Formula  Symmetry  System  Functional  Remark  Result  measured
magnesium tin oxide MgSnO2  No. 107  (100) biaxial strain, ε∥ = +1%, ε⊥ = 0  rVV10  -  calculated smallest direct gap 1.920 eV  -
lithium oxide Li2O  No. 136  (001) plane strained biaxially by +3%  LDA (VWN)  -  calculated smallest direct gap 3.127 eV  -
RhNbO4  I41md  -  hybrid DFT (HSE06)  -  calculated smallest direct gap 2.530 eV  -
CdPbTe2  R-3m  -  hybrid DFT (HSE06)  -  calculated smallest direct gap 1.423 eV  -
Ag2VPO6  No. 12  (010) biaxial strain, ε∥ = +2%, ε⊥ = 0  GLLB-SC  -  calculated smallest direct gap 3.402 eV  -
PbCl2  P21/m  -  AM05  -  calculated smallest direct gap 3.678 eV  PbCl2 (Pnma): band gap = 4.86 eV (probably a direct gap, at an unstated temperature, from optical spectra, on microcrystals embedded in NaCl)
SnSi3Ge6  No. 8  -  hybrid DFT (HSE06)  -  calculated smallest direct gap 1.179 eV  -
Hg2Cd4S3Se3  No. 156  at the lattice parameters of Hg2Zn4S3Se3  sX-LDA  -  calculated smallest direct gap 0.999 eV  -
iridium indium sulfide IrInS  No. 31  -  DFT (r2SCAN)  -  calculated smallest direct gap 0.908 eV  -
strontium magnesium selenide Sr2MgSe3  No. 71  at the lattice parameters of Ca2MgSe3  revM06  -  calculated smallest direct gap 4.944 eV; median energy of optical transitions 8.851 eV  -
intermetallic HfAuAl  No. 216  (001) plane strained biaxially by +0.5%  DD-r2SCANH  -  calculated smallest direct gap 1.135 eV  -
Cd2Zn3S2Se3  No. 44  uniaxial strain ε = -1.5% along [010]  hybrid DFT (HSE06)  -  calculated smallest direct gap 2.035 eV  -
InGaPAs  No. 25  uniaxial strain ε = -1.2% along [001]  hybrid DFT (HSE06)  -  calculated smallest direct gap 1.169 eV  -
half-Heusler YPdSb  No. 216  -  B3LYP  -  calculated smallest direct gap 1.755 eV  -
RbPtO6Cl  No. 149  uniaxial strain ε = -0.5% along [0001]  DFT (r2SCAN)  -  calculated smallest direct gap 2.272 eV  -
potassium gold fluoride K2AuF  No. 166  -  hybrid DFT (HSE06)  -  calculated smallest direct gap 2.843 eV; orientationally averaged effective hole mass (harmonic average) 1.160 mₑ; Voigt–Reuss–Hill shear modulus 8.34 GPa; Hill-averaged Young's modulus 21.60 GPa; stiffness matrix element C11 23.77 GPa; stiffness matrix element C12 12.18 GPa  -
SrMgAsI  R-3m  -  HISS  -  calculated smallest direct gap 3.284 eV  -
zinc aluminum selenide ZnAl2Se4  No. 121  -  MS1  -  calculated smallest direct gap 2.731 eV  ZnAl2Se4 (I-4): band gap = 3.52 eV (at 13 K, by optical spectroscopy, on a single crystal)
GaPOS3  P1  +2.4% uniaxial strain along [001], other dimensions held  mTASK  -  calculated smallest direct gap 4.443 eV  -
B2NP  No. 26  (001) plane strained biaxially by +1.2%  hybrid DFT (HSE06)  -  calculated smallest direct gap 1.928 eV  -
magnesium zinc nitride Mg2ZnN2  No. 139  (100) plane strained biaxially by -2.4%  vdW-DF-cx  doubtful: the gap is so narrow that the bands may be crossed or inverted  calculated smallest direct gap 0.259 eV  -
YBiO2I2  No. 99  (001) biaxial strain, ε∥ = +3%, ε⊥ = 0  DD-PBE0  -  calculated smallest direct gap 3.082 eV  -
actinium indium fluoride AcInF6  No. 166  at p = 8 GPa  DFT (r2SCAN)  -  calculated smallest direct gap 6.210 eV  -
intermetallic Sr2ZnBi2  No. 36  -  DFT (r2SCAN)  -  calculated smallest direct gap 0.268 eV  -